Hg2SO4 (space group No. 13) by DFT (LDA) -> calculated band gap 1.92 eV
FeAlGe (space group No. 107), Sb substitutional on Ge, 1 of 9 replaced by PET-OMat-S (machine-learned potential) -> substitution energy 1.26 eV
CrCo5Ga4 (110) (space group No. 123), 8.0 Å thick by DFT-HSE06 (remark: doubtful) -> work function 4.34 eV
alpha-Zn3V2O8, C substitutional on Zn (site 2 of 2), 1 of 6 replaced by DFT-HSE06 (remark: doubtful) -> calculated widest gap near the Fermi level 2.514 eV [observed: undoped Zn3V2O8 (Cmce): band gap = 2.96 eV (powder, UV-vis absorption edge with integrating sphere)]
Y3Fe2Co6Ni (space group No. 12), neutral Y vacancy (16-fold site), 36-atom supercell, referenced to the pure elements by r2SCAN+rVV10 (remark: doubtful: it includes the strain energy of another functional's geometry) -> defect formation energy 1.93 eV
ZrTaC (space group No. 12) by PET-MAD-S 1.6 (machine-learned potential) -> energy of formation -0.71 eV per atom
Sc4SbBi3 (010) (space group No. 13), 8.3 Å thick by r2SCAN+SOC -> surface energy 0.95 J/m²
VPd5As (space group No. 123), Zn substitutional on Pd (11-fold site), 1 of 20 replaced by DFT-r2SCAN -> lattice constant a 3.945 Å, lattice constant c 7.002 Å, mean distance from the doped site to its 11 nearest neighbours 2.755 Å, change in volume per atom 0.431 %